Compound & Space group & Case & experimental value & Method & Atomic volume [A^3/atom] \\
\hline
MoP$_{2}$ & No. 36 & -1.5% uniaxial strain along [100] & - & PET-OMat-S (machine-learned potential) & 14.7 \\
tetragonal SrTiO3 & I4/mcm & - & volume = 11.84 Å³/atom (diffraction) & PET-OMat-S (machine-learned potential) & 12.2 \\
LaFe2C2 & I4/mmm & - & - & r2SCAN & 12.3 \\
AgNiV$_{6}$ & No. 200 & - & - & PET-OMat-S (machine-learned potential) & 13.6 \\